crystal, symmetry, system, lab value, functional, remark, net spin moment [Bohr magnetons per atom]
CoFePd4Si10, #12, -, -, HSE12s, -, 0.24
AgF6TlV, #216, -, -, SCAN, -, 0.11
Co4Ni2Pd5Pt, #1, P1 order with 35% unlike pairs, -, r2SCAN, -, 0.96
HfS10Ti3V, #156, -, -, HSE06+D3(BJ), -, 0.07
STe7V2W2, #156, -1% biaxial strain in the (0001) plane, -, r2SCAN+rVV10, -, 0.16
Co2PdSi2, #156, -, -, PBEsol, -, 0.24
CrBr2, Cmc21, -, -, B1WC, not the ground state, 1.33
Cu7Ti, #225, -, -, r2SCAN-L, -, 0.09
Nb3Se8V, #187, -, -, r2SCAN+rVV10, -, 0.31
F6NiSn2, #147, spins ferromagnetic, -, r2SCAN+rVV10, -, 0.22
Co2Pt2Ni3, Cm, -, -, HSE06, -, 1.09
BiCl6V, #148, -1% uniaxial strain along [0001], -, BEEF-vdW, -, 0.25
Eu3TiPt4, P4/mmm, -, -, HSE06, -, 2.63
B2Ba2CoO6, #166, +2.4% biaxial strain in the (0001) plane, -, PBEsol, -, 0.27
gadolinium fluoride (GdF3), #176, -, "GdF3 (Pnma): saturation moment per atom = 1.75 μB (powder, 2 K, VSM magnetometry)", PBEsol+SOC, -, 1.74
ZnNi2Br6, P-31m, -, -, rVV10, -, 0.44